C40 chromium disilicide (P6222, no. 180) | SevenNet-0 (machine-learned potential) (remark: without LO-TO splitting) | highest optical phonon frequency at Γ 356 cm⁻¹ [observed: highest zone-centre phonon 456 cm⁻¹ (the highest Raman-active mode, at 295 K, by Raman spectroscopy, on a single crystal)]
Ru2GaP (P21), -3% uniaxial strain along [001] | GGA-PBEsol | distance from ruthenium to the furthest atom in its first coordination sphere 2.505 angstrom | strain averaged over the two transverse directions 1.133 %
orthorhombic TaTi2VSi4 (Pmm2, no. 25), under 4 GPa | GGA-PBEsol | density of states N(E) averaged over approximately EF ± 0.2 eV 0.571 states/eV per atom
InTe (indium monotelluride), atomically thin sheet | GGA-PBE | calculated Eg 1.40 eV
orthorhombic Sc2Mo4Al3C3 (Cmcm, no. 63) | GGA-PBE | a 9.394 angstrom | lattice parameter b 5.385 angstrom | lattice parameter c 13.55 angstrom | density 5.724 g/cc | average distance from each atom to its closest neighbor 2.269 angstrom | d_min(Al–first shell) 2.697 angstrom
monoclinic InAlO3 (Cm, no. 8) | mBJ | calculated Eg 3.86 eV
monoclinic InGa5N4As2 (Cm, no. 8), under uniaxial strain of +3% in the [010] direction, other dimensions fixed | GGA-PBEsol | strain energy per atom 8.252 meV/atom | σ_uniaxial (tensile > 0) 5.834 GPa
TaRuIrCo (Pmmm), +3.6% uniaxial strain along [010] | GGA-PBE | distance from cobalt to the furthest atom in its first coordination sphere 2.761 angstrom | strain averaged over the two transverse directions -1.058 %
CuAu-I-type GaAs0.5Sb0.5, cell parameters taken from Ga2PSb | PBE+D3(BJ) | bulk modulus 75 GPa
cubic CoRu2 (Fm-3m, no. 225) | r²SCAN | calculated Eg 0.00 eV
CoAgAl2 (P4/mmm), +2% uniaxial strain along [001], other dimensions held | GGA-PBEsol | density of states N(E) averaged over approximately EF ± 0.2 eV 0.351 states/eV per atom | mean Fermi velocity ⟨vF⟩ 5.883 10⁵ m/s | spin polarization near the Fermi level 5.17 % | maximum site-projected spin moment 0.496 μ_B
β-quartz germanium dioxide | GGA-PBE | me* 0.38 m₀
orthorhombic CdZnSnO4 (Imma, no. 74), +1.6% (010) biaxial strain, out-of-plane dimension fixed | GGA-PBEsol | mean biaxial stress (tension positive) 4.367 GPa
hexagonal niobium diboride | RPBE | E_form -0.72 eV/atom [observed: formation enthalpy -219 kJ/mol (298 K, calorimetry)]
cubic BaSrTiPbO6 (F-43m, no. 216) | GGA-PBEsol | calculated minimum direct energy gap 1.845 eV
tetragonal BaFe2HfO6 (P4/mmm, no. 123) | SCAN (remark: doubtful) | magnetization M 0.78 Bohr magnetons per atom
InGa3Al2N6 (P3m1) | GGA-PBE | calculated Eg 1.08 eV
tetragonal CdSnO2 (P4mm, no. 99) | GGA-PBE (remark: doubtful: it includes the strain energy of another functional's geometry) | E_form -0.96 eV/atom
tetragonal YSc2BN4 (I4/mmm, no. 139) | GGA-PBEsol | elastic stiffness constant C33 669.8 GPa | elastic stiffness constant C44 72.94 GPa | Voigt-Reuss-Hill Poisson ratio ν_VRH 0.262 | longitudinal sound velocity vl (polycrystalline) 8.081 km/s | transverse acoustic velocity vT in polycrystalline form 4.587 km/s | ΘD (elastic) 677.2 K
orthorhombic Pd2InP (Pmn21, no. 31) | MS2 (remark: doubtful: it includes the strain energy of another functional's geometry) | E_form -0.43 eV/atom
orthorhombic ZrTaGe2 (Pmm2, no. 25), under 5 GPa | GGA-PBEsol | distance from zirconium to the furthest atom in its first coordination sphere 3.053 angstrom | volumetric change -3.151 %
rhombohedral Ti2TaNbN4 (R3m, no. 160), +1.6% (0001) biaxial strain, out-of-plane dimension fixed | r²SCAN | average distance from each atom to its closest neighbor 2.164 angstrom | d_min(Ta–first shell) 2.186 angstrom | distance from tantalum to the furthest atom in its first coordination sphere 2.203 angstrom
rhombohedral BAlAsSb (R3m, no. 160) | SevenNet-l3i5 (machine-learned potential) (remark: without LO-TO splitting) | highest optical phonon frequency at Γ 574 cm⁻¹
cubic Na2InScF6 (Fm-3m, no. 225) | GGA-PBEsol | E_form -2.81 eV/atom